Calculated properties

1. Ca2CoO3 (P-3m1): DFT-LDA magnetic moment per atom 0.50 μ_B/atom
2. Ir2SbAsSe2 (P21), -2.25% [001] uniaxial strain: DFT (PBEsol) mean atomic volume 18.4 Å^3/atom
3. Al3B2P3As2 (R3m), ε_biax = +1.5% in the (0001) plane, all other strains zero: MACE-MPA-0 (machine-learned potential) lowest Γ-point phonon frequency excluding acoustic modes (imaginary reported as negative) 66.28 cm⁻¹
4. In4GaP3As2 (R3m): MACE-MPA-0 (machine-learned potential) mean atomic volume 26.7 Å^3/atom
5. Nb2ZnC (P63/mmc), ε_biax = +2% in the (10-10) plane, all other strains zero: HSE06 hybrid DFT calculated band gap 0.00 eV
6. InGa4PAs4 (R3m), ε_biax = +1.5% in the (0001) plane, all other strains zero: PET-OMAD-S+D3(BJ) (machine-learned potential) lowest Γ-point phonon frequency excluding acoustic modes (imaginary reported as negative) 34.44 cm⁻¹
7. Hg2ZnSeTe2 (Imm2), at 3 GPa: r2SCAN meta-GGA length of lattice vector a 4.335 Å, cell length b 4.370 Å, unit cell dimension c 18.53 Å, density ρ 7.576 g/cm³, mean NN distance 2.625 Å, minimum first-shell coordination distance d_min of Se 2.481 Å
8. CuZn5 (R32): DFT (PBEsol) (remark: without LO-TO splitting) top zone-centre optical mode 234 cm⁻¹
9. Li3NbO4 (I4/mmm), at 4.5 GPa: r2SCAN meta-GGA mean atomic volume 8.6 Å^3/atom [experiment: Li3NbO4 (C2/m) at ambient pressure: volume = 9.48 Å³/atom (300 K, diffraction)]
10. Nb4Ru (Fmmm): r2SCAN meta-GGA mean density of states in a window of roughly ±0.2 eV centred on EF 1.056 states/eV per atom
11. Cu2NiSiO4 (P2/m), +0.8% [001] uniaxial strain: MACE-MPA-0 (machine-learned potential) mean atomic volume 10.6 Å^3/atom
12. Pd2CuAl3 (P-3m1): HSE06 hybrid DFT ΔEf -0.80 eV/atom